| crystal | space group | system | functional | remark | result | lab value |
|---|---|---|---|---|---|---|
| Ba2BiI | R-3m | (11-20) surface, 12.6 Å film | LDA (VWN) | doubtful: it includes the strain energy of another functional's geometry | surface energy 0.53 J/m2 | - |
| RbCrSe2(11-20) surface | R3m, No. 160 | 7.6 Å thick film | r²SCAN | - | mean distance to the nearest neighbour 2.670 Å; distance between the film's outermost nuclei 7.084 Å; shortest distance between two atoms 2.401 Å | - |
| Y3Cu | P4/mmm, No. 123 | - | HSE | - | density of states within about 0.2 eV of the Fermi level 1.131 states/eV per atom; mean Fermi velocity 2.768 10⁵ m/s | - |
| AlGa3S4I4 | Cm, No. 8 | - | LAK | doubtful: it includes the strain energy of another functional's geometry | formation energy -0.92 eV/atom | - |
| LaZnAl | Pnma | - | r²SCAN | - | lattice constant a 7.772 Å; lattice constant b 4.683 Å; lattice constant c 7.594 Å | - |
| CsRbTeF6 | P3, No. 143 | - | DD-RSH-CAM | - | calculated widest gap near the Fermi level 9.146 eV; calculated gap between filled and empty levels 9.146 eV | - |
| Fr4ZnP2 | R-3m, No. 166 | - | DD-RSH-CAM | - | calculated widest gap near the Fermi level 1.430 eV; calculated gap between filled and empty levels 1.430 eV | - |
| Ir2Ni10CuAu3 | Pmmm | - | r²SCAN | doubtful: it includes the strain energy of another functional's geometry | formation energy 0.13 eV/atom | - |
| InGa3AlP3As2 | C222, No. 21 | - | r2SCAN+D3(BJ) | - | hole mass (harmonic mean over directions) 0.206 m_e | - |
| ThBrCl | P21/m, No. 11 | I_Br center, on 1 of 8 sublattice sites | rMS-RPBEl | doubtful: it includes the strain energy of another functional's geometry | substitution energy 0.57 eV | - |
| In2GaAlSb4 | P-4m2, No. 115 | neutral V_Al center, supercell of 32 atoms | r²SCAN | - | mean outward shift of the defect site's first shell of neighbours -0.234 Å; largest shift of a host atom 0.249 Å | - |
| TaPd5Al | P4/mmm | Zr substituting for Ta, 1 in 4 | r²SCAN | - | lattice constant a 3.997 Å; lattice constant c 6.872 Å; mean distance from the doped site to its 12 nearest neighbours 2.820 Å; change in volume per atom 0.715 % | - |
| MgZn2SSe2(11-20) surface | P3m1, No. 156 | 4.0 Å thick film | HSEsol | - | electron affinity 3.07 eV | - |
| Pd3Cu | - | (0001)-oriented slab, ~9 Å thick, outermost Cu replaced by Zn | r²SCAN | doubtful | density of states within about 0.2 eV of the Fermi level 0.961 states/eV per atom | - |
| wolframite-type GaTaO4 | P2/c | - | r²SCAN | - | formation energy -2.69 eV/atom | - |
| VCuGa2 | P4/mmm, No. 123 | Ag_Cu center, on 1 of 8 sublattice sites | SOGGA | - | density of states within about 0.4 eV of the Fermi level 0.469 states/eV per atom | - |
| Au2Al | I41/amd, No. 141 | - | GGA-PBEsol | - | volume 16.9 Å³/atom | - |
| MgGeP2O8 | C2/m, No. 12 | neutral V_Ge center, supercell of 48 atoms | r²SCAN | - | net spin moment of the cell 4 μB; largest spin moment on one atom 0.607 μB | - |
| Co5NiGe2Si4 | Pmm2, No. 25 | Au_Ni center, on 1 of 4 sublattice sites | GGA-PBEsol | - | density of states within about 0.4 eV of the Fermi level 0.592 states/eV per atom; spin polarisation near the Fermi level -8.15 %; net spin moment of the cell 4.404 μB; largest spin moment on one atom 0.489 μB | - |
| YCu2Al3 | P6/mmm, No. 191 | Hf_Y center, on 1 of 6 sublattice sites | GGA-PBEsol | - | substitution energy 1.39 eV | - |
| VCl3 | P-31m, No. 162 | neutral Vac_V center, supercell of 24 atoms | r²SCAN | - | calculated widest gap near the Fermi level 0.807 eV | VCl3 (R-3): band gap = 2.08 eV (film, 1 layer, 4.3 K, scanning tunnelling spectroscopy) |
| Cs2NbOCl5 | I4mm, No. 107 | Br_Cl center (site 1 of 2), on 1 of 20 sublattice sites | M05 | - | calculated widest gap near the Fermi level 4.038 eV; calculated gap between filled and empty levels 4.038 eV | - |
| Cs2UO2Cl4 | C2/m, No. 12 | neutral V_U center, supercell of 36 atoms | GGA-PBEsol | - | mean outward shift of the defect site's first shell of neighbours -1.522 Å; largest shift of a host atom 1.617 Å | - |
| BiSbTe2Se | - | atomically thin sheet | LAK | doubtful | ionization potential 5.36 eV | - |